DFT results

Formula & Space group & Case & Functional & Remark & Computed min. direct gap [eV] & expt. \\
\hline
GeSiO$_{4}$ & Pmn2$_{1}$ & - & HSE06@PBE & - & 4.861 & - \\
tetragonal AgI & P4/nmm & sheet, 3 layers & PBE+D3(BJ) & - & 1.476 & bulk AgI (P63mc): band gap 2.8 eV \\
Ge2N2O & Cmc21 & (010) surface, 11.6 Å film & HSE06@PBE & - & 3.057 & - \\
Cs$_{2}$GeCl$_{6}$ & - & (111)-oriented slab, about 11 Å thick, with lithium in place of the outermost cesium & DFT-HSE06 & - & 3.299 & - \\
ScInN$_{2}$(11$\bar{2}$0) surface & R$\bar{3}$m & 14.8 Å thick film & DFT-HSE06 & - & 1.458 & - \\
In3Al2As5 & Imm2 & (100) surface, 4.2 Å film & HSE06@PBE & - & 2.230 & - \\
periclase (MgO) & - & (001) surface plane, 10.4 Å thick film & DFT (LDA) & - & 3.773 & bulk MgO (Fm-3m): band gap 7.8 eV (direct) \\
Cd$_{3}$S$_{2}$Se(010) surface & Imm2 & 12.6 Å thick film & HSE06@PBE & - & 2.068 & - \\
TaNbAsP(010) surface & Imm2 & 3.4 Å thick film & PW91 & doubtful: the gap is so narrow that the bands may be crossed or inverted & 0.124 & - \\
KYF$_{4}$ & R$\bar{3}$m & - & r2SCAN+SOC & - & 7.976 & - \\
gamma-P3N5 & Imm2 & (100) surface, 5.2 Å film & PBE0@PBE & - & 4.023 & - \\
TiGeO$_{4}$ & I4$_{1}$/a & - & LDA+U & - & 3.111 & - \\
LiP5 & Pna21 & (100) surface, 10.5 Å film & DFT-HSE06 & - & 1.413 & - \\
CaCdBr$_{4}$ & C2/m & 2D sheet, layer number N = 1 & DFT (LDA) & - & 3.237 & - \\
TiO$_{2}$(10$\bar{1}$1) surface & P3$_{2}$21 & 7.8 Å thick film & DFT (LDA) & - & 3.624 & bulk TiO2 (anatase, I41/amd): smallest direct gap 3.5 eV \\
Ge$_{2}$Si$_{3}$(110) surface & C2/m & 7.7 Å layer with hydrogen surface passivation & DFT-HSE06 & - & 2.351 & - \\
AlNbO4 & Pnc2 & (010) surface, 6.9 Å film & DFT-r2SCAN & - & 3.236 & - \\
InAl$_{2}$As$_{2}$Sb(010) surface & Imm2 & 8.5 Å thick film & HSE06@PBE & - & 1.492 & - \\
RbBr(110) surface & Pm$\bar{3}$m & 11.2 Å thick film & RPBE & - & 3.866 & bulk RbBr (rocksalt, Fm-3m): band gap 7.4 eV \\
InGaPAs(11$\bar{2}$0) surface & R3m & 6.2 Å thick film & DFT-PBE & - & 0.870 & - \\
Cd$_{3}$Zn$_{2}$S$_{5}$ & Cm & - & DFT-PBEsol & - & 1.261 & - \\
fluorite CdF2 & Fm-3m & (111) surface, 12.5 Å film & HSE06@PBE & - & 5.478 & bulk CdF2 (Fm-3m): smallest direct gap 8.4 eV \\
Sc$_{4}$O$_{3}$Se$_{2}$S(100) surface & C2 & 4.4 Å thick film & r2SCAN+D3(BJ) & - & 2.148 & - \\
In$_{2}$TeS & Pmn2$_{1}$ & - & HSEsol & - & 1.815 & - \\